Within DFT (r2SCAN), HfIn2MgO6 (P-3m1) (remark: doubtful) is found to have an orientationally averaged effective hole mass (harmonic average) of 1.682 m_0.
Within DFT (LDA), GaAl3As4 (Cm) (+3% shear strain between [001] and [010]) (remark: doubtful) is found to have a total (electronic + ionic) dielectric constant of 12.
Within DFT (LDA), γ-copper(I) bromide (F-43m) (initial symmetry I-4m2) is found to have a cell volume per atom of 21 Å^3/atom. Experiment gives CuBr (F-43m) a volume of 23.03 Å³/atom (diffraction).
Within optB88-vdW, a freestanding sheet of La2OSe2 is found to have an EA of 4.8 eV.
Within DFT-PBEsol, ScBiO3 (Pm-3m) is found to have a calculated minimum vertical band gap of 0.978 eV.
ordered Hf0.5Ti0.5WO4 (P2/m) was studied in MACE-MPA-0 (machine-learned potential) (remark: doubtful: it relaxed to a cell whose proportions differ from the given one's by over 8%), where its lowest zone-center optical phonon frequency (negative if imaginary) equals -209.3 cm-1.
Within DFT (LDA), alpha-cristobalite silica (P4_12_12) (under biaxial strain of +3% in the (110) plane) is found to have a CBM effective mass of 0.55 m_0. As measured, SiO2 (amorphous) has an electron mass of 0.5 m_e (film, tunnelling effective mass, thermally grown thin oxide, Fowler-Nordheim tunnelling).
Within DFT-PBEsol, ordered Cd0.75Zn0.25Te0.5Se0.5 (Pm) (under biaxial strain of -1.5% in the (001) plane) is found to have a lattice constant a of 7.013 angstrom, a lattice constant b of 4.287 angstrom, a c of 7.687 angstrom, a ρ_calc of 5.861 g/cm³, an average nearest-neighbor distance of 2.573 angstrom and a minimum distance from Se to its nearest neighbors of 2.432 angstrom.
Within DFT-PBE, BiFeRu2 (Fm-3m) (constrained to the Ru2FeSn lattice) (remark: doubtful) is found to have a total magnetic moment per atom of 1.1 μB per atom.
Within vdW-DF-cx, WZrLi2O6 (R3) (under biaxial strain of -0.5% in the (0001) plane) (remark: doubtful: the result may have an error that comes from the set-up or the analysis) is found to have a CBM effective mass of 1.23 m_0.
Within HSE06@PBE, GeBi4Te7 (P-3m1) is found to have a calculated VBM–CBM gap of 0.6 eV. In the lab, it shows a band gap of 0.21 eV (powder, temperature dependence of resistivity in the intrinsic region).
Within DFT-PBEsol, SbAlNP (P3m1) is found to have a ρ_calc of 4.302 g/cm³, an average nearest-neighbor distance of 2.182 angstrom, a lattice constant a of 3.343 angstrom, a c of 15.45 angstrom and a mean radius of the first coordination shell around the antimony site of 2.489 angstrom.
Within HSE06@PBE, PbZrO3 (lead zirconate) (Amm2) (under biaxial strain of -1% in the (001) plane) is found to have a calculated minimum vertical band gap of 3.984 eV.
Within DFT-PBE, MnFe2Pt2Ni7 (Pmmm) (on the lattice of MnFe2Co2Ni7) is found to have an average nearest-neighbor distance of 2.467 angstrom and an average nearest-neighbor distance at the 12-coordinate Pt site of 2.536 angstrom.
H2HgGeO4 (Pmc2_1) was studied in DFT (r2SCAN), where its cell volume per atom equals 10 Å^3/atom.
In2SrSbP (P6_3mc) (uniaxially strained by +1.5% along [0001]) was studied in RPBE, where its calculated VBM–CBM gap equals 0.2 eV.